hafnium chloronitride (HfNCl), 2D form / DFT (PBE) / lattice constant a: 3.588 Å / height between the outermost atoms: 6.228 Å
tetragonal LiTi₂O₄ [I4₁/amd], lithium-site iron (Fe_Li), substitution level 1/4 / DFT (PBE) / lattice constant a: 5.989 Å / lattice constant c: 8.484 Å / mean distance from the doped site to its 4 nearest neighbours: 1.995 Å / change in volume per atom: 0.878 %
hexagonal indium(II) telluride (InTe) [P6₃/mmc] / PBE+D3(BJ) / lattice constant a: 4.315 Å / lattice constant c: 17.58 Å / density: 5.681 g/cm³ / mean distance to the nearest neighbour: 2.824 Å / mean spacing of the layers: 8.790 Å [expt.: InTe (tetragonal, I4/mcm): density 6.29 g/cm³]
TaNbP2 [Cm] / DFT (PBE) / lattice constant a: 11.90 Å / lattice constant b: 3.338 Å / lattice constant c: 6.693 Å / density: 8.739 g/cm³ / mean distance to the nearest neighbour: 2.538 Å / β of the conventional cell: 106.3 °
Hf3NbN4 [C2/m] / DFT (PBE) / lattice constant a: 10.54 Å / lattice constant b: 3.186 Å / lattice constant c: 5.583 Å / density: 12.33 g/cm³ / mean distance to the nearest neighbour: 2.232 Å / β of the conventional cell: 100.5 °
orthorhombic Ge₅C₃ [Pmm2], carbon-site phosphorus (P_C) (site 2 of 2), dopant: P, 16.7% / DFT (PBEsol) / lattice constant a: 3.516 Å / lattice constant b: 7.063 Å / lattice constant c: 4.943 Å / mean distance from the doped site to its 4 nearest neighbours: 2.308 Å / change in volume per atom: 8.246 %
trigonal AgCuAl [P3m1] / DFT (PBEsol) / lattice constant a: 2.812 Å / lattice constant c: 6.394 Å
ZnAl [R-3m] / DFT (PBE) / lattice constant a: 2.869 Å / lattice constant c: 13.34 Å
orthorhombic ordered Hf₀.₅Zr₀.₅O₂ [Pmmn] / DFT (PBE) / lattice constant a: 3.612 Å / lattice constant b: 3.612 Å / lattice constant c: 10.52 Å / density: 8.074 g/cm³ / mean distance to the nearest neighbour: 2.076 Å / shortest distance between two atoms: 2.073 Å
rhombohedral Y₃Sc₄N₇ [R3m], yttrium-site zirconium (Zr_Y) (site 3 of 3), substitution level 1/9 / r2SCAN meta-GGA / lattice constant a: 3.295 Å / lattice constant c: 56.41 Å / mean distance from the doped site to its 6 nearest neighbours: 2.273 Å / change in volume per atom: -1.100 %
hexagonal boron nitride (BN) [P6̄m2], nitrogen-site oxygen (O_N) (site 1 of 2), substitution level 1/18 / rev-vdW-DF2 / lattice constant a: 2.511 Å / lattice constant c: 6.406 Å / mean distance from the doped site to its 3 nearest neighbours: 1.498 Å / change in volume per atom: -1.074 %
Ge3Sn [P3m1] / DFT (PBE) / lattice constant a: 4.219 Å / lattice constant c: 6.974 Å
monoclinic ordered Si₀.₅Ge₂.₅N₄ [Pm] / r2SCAN meta-GGA / lattice constant a: 7.966 Å / lattice constant b: 3.052 Å / lattice constant c: 7.980 Å / β of the conventional cell: 119.9 °
SiGe [P1] / DFT (PBEsol) / lattice constant a: 3.938 Å / lattice constant b: 6.801 Å / lattice constant c: 6.803 Å
trigonal ordered Cd₀.₅Hg₀.₅S₀.₅Se₀.₅ [P3m1] / r2SCAN meta-GGA / lattice constant a: 4.275 Å / lattice constant c: 6.967 Å
MoPt2Si3 [Pmc21] / DFT (PBEsol) / lattice constant a: 3.492 Å / lattice constant b: 9.140 Å / lattice constant c: 5.465 Å [expt.: a = 3.484, b = 9.151, c = 5.482 Å (293 K, diffraction, on the paper's own axes)]
CoCuO4 [Cmmm] / DFT (PBEsol) / lattice constant a: 6.043 Å / lattice constant b: 6.195 Å / lattice constant c: 2.903 Å
chalcopyrite copper aluminum sulfide / DFT (PBE) / lattice constant a: 5.338 Å / lattice constant c: 10.55 Å [expt.: a = 5.323, c = 10.44 Å (chalcopyrite, 298 K)]
TaSe2 [P63/mmc] / PBE+D3(BJ) / lattice constant a: 3.422 Å / lattice constant c: 12.67 Å / density: 8.759 g/cm³ / mean distance to the nearest neighbour: 2.595 Å / mean spacing of the layers: 6.335 Å [expt.: a = 3.436 Å (powder XRD), density 8.66 g/cm³ (2H)]
ScInN2 [P-1] / r2SCAN meta-GGA / lattice constant a: 3.248 Å / lattice constant b: 5.619 Å / lattice constant c: 8.568 Å
rhombohedral Au₅Ga [R32] / DFT (PBEsol) / lattice constant a: 4.991 Å / lattice constant c: 14.01 Å
α-germanium monotelluride, germanium-site gold (Au_Ge), doped at 1 in 16, biaxially strained by -1.5% in the (0001) plane / DFT (PBEsol) / lattice constant a: 4.100 Å / lattice constant c: 10.50 Å / mean distance from the doped site to its 6 nearest neighbours: 2.922 Å / change in volume per atom: -1.195 %
rutile zinc difluoride [P4₂/mnm] / DFT (PBE) / lattice constant a: 4.803 Å / lattice constant c: 3.185 Å / density: 4.673 g/cm³ / mean distance to the nearest neighbour: 2.067 Å / shortest distance between two atoms: 2.067 Å [expt.: a = 4.704, c = 3.134 Å (293 K, diffraction), density 4.95 g/cm³ (tetragonal)]
zinc-blende CdTe [F-43m], In substituting for Cd, 1 in 16 / DFT (PBE) / lattice constant a: 6.626 Å / mean distance from the doped site to its 4 nearest neighbours: 2.941 Å / change in volume per atom: 1.399 %